Relaxed structures from a DFT study of InGaZnO4 (R3m) with Ge on 4% of the Zn sites (4.9×10²⁰ cm⁻³); crystal with Ga and Zn in separate layers, periodic array of neutral dopants, at the undoped r2SCAN lattice

They can include metastable forms, forms that only their symmetry keeps from distorting, and reference structures, such as a clean host or a free molecule. Many lattices were held, and may come from another functional.

A doped cell (25 Ga, 1 Ge, 25 In, 100 O and 24 Zn atoms), relaxed in r2SCAN on the undoped crystal's lattice:
175
Lattice="0 -9.557 -8.5883 8.2766 -4.7785 8.5883 -8.2766 -4.7785 8.5883" pbc="T T T"
Ga -1.645 -10.519 -6.062
Ga 1.645 -10.519 -6.062
O 0 -9.556 -6.054
Ga 0 -7.642 -6.074
O -1.628 -10.529 -4.078
O 1.628 -10.529 -4.078
O 0 -7.621 -4.12
In -1.69 -12.444 -3.067
In 1.69 -12.444 -3.067
In -3.316 -9.554 -3.055
In 3.316 -9.554 -3.055
In 0 -9.517 -3.067
In -4.979 -12.427 -3.048
In 4.979 -12.427 -3.048
In -1.659 -6.677 -3.048
In 1.659 -6.677 -3.048
In 0 -3.818 -3.046
O -3.31 -11.472 -1.988
O 3.31 -11.472 -1.988
O -1.651 -8.6 -1.988
O 1.651 -8.6 -1.988
O 0 -5.729 -1.989
O 0 -11.468 -1.834
Zn -6.623 -11.478 -0.007
Ge 0 -11.468 -0.03
Zn 6.623 -11.478 -0.007
Zn -3.352 -11.446 -0.03
Zn 3.352 -11.446 -0.03
Zn -1.696 -8.576 -0.03
Zn 1.696 -8.576 -0.03
Zn -3.303 -5.728 -0.007
Zn 0 -5.714 -0.029
Zn 3.303 -5.728 -0.007
O -1.502 -12.336 0.442
O 1.502 -12.336 0.442
O 0 -9.734 0.442
O -4.952 -12.439 0.548
O 4.952 -12.439 0.548
O -3.305 -9.561 0.546
O 3.305 -9.561 0.546
O -1.636 -6.695 0.548
O 1.636 -6.695 0.548
O 0 -3.816 0.558
O -1.659 -14.285 2.431
O 1.659 -14.285 2.431
O -3.269 -11.497 2.431
O 0 -11.468 2.444
O 3.269 -11.497 2.431
O -1.609 -8.623 2.431
O 1.609 -8.623 2.431
Ga -3.317 -15.282 2.522
Ga 0 -15.273 2.522
Ga 3.317 -15.282 2.522
O -4.981 -14.344 2.535
O 4.981 -14.344 2.535
Ga -4.961 -12.435 2.522
Ga 4.961 -12.435 2.522
O -6.612 -11.476 2.498
O 6.612 -11.476 2.498
Ga -6.614 -9.561 2.522
Ga -3.295 -9.566 2.522
Ga 3.295 -9.566 2.522
Ga 6.614 -9.561 2.522
O -4.948 -8.611 2.501
O 4.948 -8.611 2.501
Ga -4.958 -6.694 2.522
Ga -1.644 -6.689 2.522
Ga 1.644 -6.689 2.522
Ga 4.958 -6.694 2.522
O -3.299 -5.739 2.498
O 0 -5.717 2.535
O 3.299 -5.739 2.498
Ga -3.313 -3.824 2.515
Ga 0 -3.81 2.526
Ga 3.313 -3.824 2.515
O -1.656 -2.868 2.535
O 1.656 -2.868 2.535
Ga -1.646 -12.419 2.628
Ga 1.646 -12.419 2.628
Ga 0 -9.568 2.628
O -3.287 -15.279 4.472
O 0 -15.26 4.464
O 3.287 -15.279 4.472
O -4.943 -12.41 4.472
O -1.632 -12.411 4.529
O 1.632 -12.411 4.529
O 4.943 -12.41 4.472
O -6.618 -9.553 4.469
O -3.283 -9.573 4.464
O 0 -9.584 4.529
O 3.283 -9.573 4.464
O 6.618 -9.553 4.469
O -4.968 -6.695 4.469
O -1.657 -6.717 4.472
O 1.657 -6.717 4.472
O 4.968 -6.695 4.469
O -3.332 -3.835 4.469
O 0 -3.791 4.51
O 3.332 -3.835 4.469
In 0 -17.202 5.538
In -4.966 -8.601 5.538
In 4.966 -8.601 5.538
In -6.625 -5.736 5.542
In -3.32 -5.744 5.541
In 0 -5.74 5.533
In 3.32 -5.744 5.541
In 6.625 -5.736 5.542
In -1.652 -14.341 5.592
In 1.652 -14.341 5.592
In -3.314 -11.463 5.592
In 3.314 -11.463 5.592
In -1.662 -8.601 5.592
In 1.662 -8.601 5.592
In 0 -11.468 5.667
O -1.65 -16.257 6.612
O 1.65 -16.257 6.612
O -3.32 -13.385 6.617
O 0 -13.397 6.648
O 3.32 -13.385 6.617
O -4.972 -10.504 6.612
O -1.67 -10.504 6.648
O 1.67 -10.504 6.648
O 4.972 -10.504 6.612
O -6.621 -7.646 6.601
O -3.321 -7.645 6.612
O 0 -7.635 6.617
O 3.321 -7.645 6.612
O 6.621 -7.646 6.601
O -4.971 -4.781 6.599
O -1.658 -4.776 6.601
O 1.658 -4.776 6.601
O 4.971 -4.781 6.599
Zn -3.305 -13.377 8.585
Zn 0 -13.39 8.618
Zn 3.305 -13.377 8.585
Zn -1.664 -10.507 8.619
Zn 1.664 -10.507 8.619
Zn 0 -7.652 8.585
Zn -6.626 -7.643 8.564
Zn -3.32 -7.642 8.582
Zn 3.32 -7.642 8.582
Zn 6.626 -7.643 8.564
Zn -4.984 -4.789 8.559
Zn -1.657 -4.826 8.558
Zn 1.657 -4.826 8.558
Zn 4.984 -4.789 8.559
O 0 -17.213 9.14
O -1.665 -14.347 9.141
O 1.665 -14.347 9.141
O -3.325 -11.472 9.141
O 0 -11.468 9.139
O 3.325 -11.472 9.141
O -4.975 -8.596 9.14
O -1.66 -8.587 9.141
O 1.66 -8.587 9.141
O 4.975 -8.596 9.14
O -6.627 -5.738 9.146
O -3.316 -5.715 9.136
O 0 -5.727 9.134
O 3.316 -5.715 9.136
O 6.627 -5.738 9.146
O 0 -13.386 11.08
Ga 0 -11.468 11.111
O -1.661 -10.51 11.08
O 1.661 -10.51 11.08
Ga -1.656 -8.593 11.11
Ga 1.656 -8.593 11.11
O -3.313 -7.633 11.086
O 0 -7.625 11.09
O 3.313 -7.633 11.086
O 0 -11.468 13.056
O -1.65 -8.6 13.057
O 1.65 -8.6 13.057
O 0 -9.557 15.189
Zn 0 -9.562 17.153
